Computed values

We ran PBEsol on γ''-NbNi3 (I4/mmm) (+0.5% uniaxial strain along [110]) and found that its V/N is 11.9 Å3/atom. As measured, unstrained NbNi3 (I4/mmm) has a volume of 12.14 Å³/atom (diffraction).
We ran DD-r2SCANH on orthorhombic KNaAu$_2$Te$_2$ (Amm2) and found that its theoretical energy gap is 2.81 eV.
We ran EAM (force field) on orthorhombic PdAu (Pmma) and found that its frequency of the lowest Γ-point optical mode (negative values denote imaginary frequencies) is 58.59 cm^-1.
When tetragonal Cu$_2$CdGeS$_4$ (copper cadmium germanium sulfide) (I$\bar{4}$2m) is calculated with PET-OMAD-S (machine-learned potential), the Hill shear modulus is 26.83 GPa, the VRH Young's modulus is 72.12 GPa, the C$_{11}$ is 101.9 GPa, the C$_{12}$ is 69.94 GPa, the C$_{13}$ is 65.31 GPa and the C$_{33}$ is 90.50 GPa.